Simulation summary

At the DFT (PBE) level, the (001) surface of Hf5Te4 in I4/m (3.8 Å film) shows a mean distance to the closest neighbouring atom of 2.823 angstrom, a film thickness (nucleus to nucleus) of 3.199 angstrom and a separation of the closest pair of atoms of 2.797 angstrom. In the lab, Fe0.5Pd0.5 (alloy, Fm-3m) shows a saturation moment per atom of 1.586 μB. According to DFT (PBE), FePd in R-3m has a magnetization M of 1.61 μ_B/atom. Experimentally, TiO2 (P42/mnm) has a smallest direct gap of 3.2 eV (rutile). According to HSE06 hybrid DFT, rutile TiO2 in P42/mnm has a calculated min. direct gap of 3.375 eV. At the PBE+D3(BJ) level, $\mathrm{Ti_{In}}$ in TaInS$_{2}$Se$_{2}$ in Pm, monoclinic (site fraction 1/4) shows an a-axis length of 5.834 angstrom, a b lattice parameter of 3.553 angstrom, a unit cell dimension c of 6.404 angstrom, a mean dopant–neighbour distance over the 5 closest atoms of 2.491 angstrom and a lattice volume change on a per-atom basis of -5.392 %. At the r2SCAN meta-GGA level, WTiC2 in P-6m2 shows an electronic density of states near the Fermi level (within about 0.4 eV) of 0.364 states/eV per atom. At the PBE+D3(BJ) level, a neutral Mg vacancy in C15 MgZn2 in Fd-3m (24-atom cell) shows an electronic density of states near the Fermi level (within about 0.4 eV) of 0.267 states/eV per atom. According to DFT (PBEsol), neutral $\mathrm{V_{Zr}}$ (site 2 of 3) in ZrSiC$_{2}$ in P3m1, trigonal (supercell size: 36 atoms) (remark: doubtful) has a M$_{tot}$ per cell of 0.463 Bohr magnetons and a maximum spin magnetic moment on a single atom of 0.097 Bohr magnetons. At the DFT (PBE) level, Ge$_{7}$C in P$\bar{4}$3m, cubic shows an electronic density of states near the Fermi level (within about 0.4 eV) of 0.123 states/eV per atom. According to PET-OMAD-S (machine-learned potential), SnGe$_{2}$Si$_{3}$N$_{8}$ in Pm, monoclinic has an arithmetic mean of the Voigt and Reuss shear moduli of 75.20 GPa, an E$_{VRH}$ of 193.4 GPa, a highest zone-center phonon frequency of the computed cell of 977.6 cm-1, a ΔH$_{mix}$ relative to Sn$_{3}$Si$_{3}$N$_{8}$ (Pm) and Ge$_{3}$Si$_{3}$N$_{8}$ (Pm) of 35.14 meV/atom, a polycrystalline Poisson's ratio ν (Hill average) of 0.286 and an empirically estimated Vickers hardness of 11.36 GPa. At the PBEsol+D3(BJ) level, Al4AsP3 in P-43m (remark: doubtful) shows an orientationally averaged electronic relative permittivity ε$_{r}$,∞ of 8.558 and a directionally averaged long-wavelength refractive index of 2.925. According to PET-OMat-S (machine-learned potential), Se substituting for As in AlAs in I-4m2 (under -1% of biaxial strain in the (001) plane, 1 in 27) has a substitution energy E$_{sub}$ of -0.30 eV. At the DFT (PBEsol) level, Mo$_{2}$WN$_{3}$ in P$\bar{6}$m2, hexagonal shows a V/N of 10.0 Å³ per atom.